Computed values

Ti2NbMoAl12 in Pmmm; PET-OMAD-S (machine-learned potential); atomic volume: 15.3 A^3/atom
germanium carbide (GeC) in R3̄m; DFT (PBE); mass per unit volume: 5.567 g/cm3; mean distance to the closest neighbouring atom: 1.791 angstrom; lattice constant a: 3.253 angstrom; c-axis lattice parameter: 16.53 angstrom; average distance from the Ge site to its 3 nearest neighbors: 2.015 angstrom
CSi₇ in P4̄3m; TPSS; atomic volume: 17.4 A^3/atom
InFeO₃ in R3̄c, lattice fixed to that of InAlO₃; r2SCAN meta-GGA; mean density of states in a window of roughly ±0.2 eV centred on EF: 0.412 states/eV per atom; electron spin polarization in an energy window around EF: -42.36 %; largest local spin magnetic moment μ_spin: 3.809 μ_B
SnSiSSe₃, ultrathin sheet; r2SCAN meta-GGA (remark: doubtful); EA: 5.60 eV
TaMoSTe₃ in P3m1; rVV10; atomic volume: 25.3 A^3/atom
InGaS₃ in R3c, under biaxial strain of +3% in the (0001) plane; GW (G0W0@PBEsol); calculated direct band gap: 0.713 eV [observed: unstrained InGaS3 (P61): band gap = 2.73 eV (imaging spectroscopic ellipsometry)]
MoSn₂ in P6₂22; HSE06@PBE (remark: doubtful: the step to a band edge, which was taken from another method's bands, may not hold here); calculated band-gap energy: 0.66 eV
Cu₂InSn in P4/mmm; WC; average Fermi velocity: 10.36 10⁵ m/s
rock-salt SrS in Fm-3m; DFT (PBEsol); formation energy from the elements: -2.19 eV atom⁻¹ [observed: formation enthalpy = -2.346 eV/atom (cubic, 298 K)]
indium antimonide (InSb); optB86b-vdW; atomic volume: 35.6 A^3/atom [observed: volume = 33.85 Å³/atom (diffraction)]
Na₂LiBi₃S₆ in P2/m; PET-MAD-S 1.6 (machine-learned potential) (remark: without LO-TO splitting); maximum zone-center phonon frequency (no LO-TO splitting): 315 1/cm
TaWAl₆ in P6̄m2; DFT (PBEsol); atomic volume: 15.4 A^3/atom
wurtzite GaN in P63mc, +1.5% biaxial strain in the (0001) plane, other dimensions held; DFT (PBEsol); E_strained − E_unstrained: 7.070 meV/atom; average in-plane normal stress (+ tensile, − compressive): 6.617 GPa
tetragonal lanthanum vanadate; AM05; calculated band-gap energy: 3.01 eV [observed: LaVO4 (P21/c): optical gap = 3.4 eV (roughly, from a Tauc plot that assumes an indirect gap, at room temperature, by diffuse reflectance, on a polycrystal)]
tin (Sn) in Imma, under biaxial strain of -1.5% in the (001) plane; DFT (PBEsol); lattice constant a: 5.578 angstrom; unit-cell parameter b: 5.860 angstrom; c-axis lattice parameter: 3.190 angstrom; mass per unit volume: 7.562 g/cm3; mean distance to the closest neighbouring atom: 2.967 angstrom; shortest Sn–X distance (X in the first shell): 2.967 angstrom [observed: unstrained Sn (β (white), I41/amd): density = 7.31 g/cm³ (293 K)]